DFT results

Task: estimate the r2SCAN+rVV10 result for AlSi3As in Cc.
Answer: cell volume per atom 22 Å³/atom

Task: estimate the DFT (r2SCAN) result for the Sr-Ni-Pb-Sn compound SrNiPbSn in Cmcm.
Answer: cell volume per atom 25 Å³/atom

Q: What does r2SCAN+rVV10 give for aluminum iodide in Pnma?
A: The cell volume per atom is 41 Å³/atom.
When AlI3 (P21/c) is measured, the volume is 41.17 Å³/atom (diffraction).

Task: estimate the DFT (r2SCAN) result for fluorite-type lutetium dihydride in Fm3̄m.
Answer: cell volume per atom 10 Å³/atom
When it is measured, the volume is 10.62 Å³/atom (diffraction).

Task: estimate the r2SCAN+D4 result for zirconium trichloride in P1̄.
Answer: cell volume per atom 25 Å³/atom
Experiment gives ZrCl3 (C2/m) a volume of 40.84 Å³/atom (diffraction).

Q: What does DFT (r2SCAN) give for barium gold silicide (BaAuSi₃) in I4mm?
A: The cell volume per atom is 21 Å³/atom.

Task: estimate the DFT (r2SCAN) result for the Zr-Cu-Sn compound ZrCuSn₂ in P4/nmm.
Answer: cell volume per atom 20 Å³/atom

Task: estimate the DFT (r2SCAN) result for the Li-Pd-In compound LiPd₂In in Fm3̄m.
Answer: cell volume per atom 16 Å³/atom

Task: estimate the DFT (r2SCAN) result for KCa3(CO3)2F3 in P321.
Answer: cell volume per atom 13 Å³/atom

Q: What does DFT (r2SCAN) give for tin monosulfide in P1?
A: The cell volume per atom is 26 Å³/atom.
Experiment gives SnS (Pnma) a volume of 24.54 Å³/atom (diffraction).

Task: estimate the DFT (r2SCAN) result for copper germanium sulfide in Cmc2₁.
Answer: cell volume per atom 18 Å³/atom

Q: What does DFT (r2SCAN) give for silver tantalum sulfide (AgTaS₂) in P6̄m2?
A: The cell volume per atom is 19 Å³/atom.